{"compound": "Ga2SbBi", "space_group": "#115", "system": "Sn replacing Bi (SnBi), 1 in 8", "method": "DFT (r2SCAN)", "remark": "doubtful", "lattice constant c [angstrom]": 6.281}
{"compound": "Sc-Ti-Ni compound ScTiNi", "space_group": "#189", "system": "Nb replacing Sc (NbSc), 1 in 9", "method": "DFT (r2SCAN)", "lattice constant c [angstrom]": 4.322, "⟨dNN⟩ (dopant site, 15-fold coordination) [angstrom]": 3.047, "ΔV_atom/V_atom [%]": -1.048}
{"compound": "rubidium gold oxide (Rb7Au5O2)", "space_group": "#71", "method": "DFT-PBEsol", "lattice constant c [angstrom]": 16.54, "lab value": "a = 5.685, b = 9.328, c = 16.647 Å (diffraction, on the paper's own axes)"}
{"compound": "Ga2ZnGeO6", "space_group": "#164", "system": "Se replacing O (SeO) (next to 3 Ga), 1 in 24", "method": "DFT (r2SCAN)", "remark": "doubtful", "lattice constant c [angstrom]": 15.65}
{"compound": "Sr2Pd2CuGe3", "space_group": "Pm", "method": "DFT (r2SCAN)", "lattice constant c [angstrom]": 8.846, "ρ [g/cc]": 6.635, "mean NN distance [angstrom]": 2.666, "mean interatomic distance between strontium and its 14 nearest neighbouring atoms [angstrom]": 3.340}
{"compound": "strontium palladium silicide (SrPdSi3)", "space_group": "#107", "system": "As replacing Si (AsSi) (5-fold site), 1 in 27", "method": "DFT (r2SCAN)", "remark": "doubtful: the k-mesh, or the interpolation on it, may be too coarse", "lattice constant c [angstrom]": 10.04}
{"compound": "tetragonal zircon VBiO4", "system": "Br replacing O (Br_O), 1 in 24", "method": "hybrid DFT (HSE06)", "lattice constant c [angstrom]": 6.523, "avg. dopant–NN distance [angstrom]": 2.344, "ΔV_atom/V_atom [%]": 7.869}
{"compound": "V2Ti2GeSi", "space_group": "#99", "system": "Ta replacing vanadium (Ta_V), 1 in 8", "method": "DFT (r2SCAN)", "lattice constant c [angstrom]": 7.018, "⟨dNN⟩ (dopant site, 8-fold coordination) [angstrom]": 2.602, "ΔV_atom/V_atom [%]": 1.704}
{"compound": "strontium molybdenum fluoride (SrMoF6)", "space_group": "#148", "system": "Bi replacing Mo (BiMo), 1 in 4", "method": "DFT (r2SCAN)", "lattice constant c [angstrom]": 15.44, "⟨dNN⟩ (dopant site, 6-fold coordination) [angstrom]": 2.263}
{"compound": "barium arsenide (Ba4As)", "space_group": "#87", "system": "Eu replacing Ba (EuBa), 1 in 20", "method": "DFT-PBEsol", "lattice constant c [angstrom]": 4.115, "⟨dNN⟩ (dopant site, 4-fold coordination) [angstrom]": 3.314, "ΔV_atom/V_atom [%]": -1.666}
{"compound": "NaH3PNO3", "space_group": "P63", "system": "Sr substituting for Na, 1 in 6", "method": "DFT (r2SCAN)", "remark": "doubtful", "lattice constant c [angstrom]": 6.280}
{"compound": "tin titanium oxide (Sn2TiO4)", "space_group": "#135", "system": "P replacing Sn (PSn), 1 in 8", "method": "DFT (r2SCAN)", "lattice constant c [angstrom]": 5.860, "⟨dNN⟩ (dopant site, 3-fold coordination) [angstrom]": 1.643, "ΔV_atom/V_atom [%]": -2.724}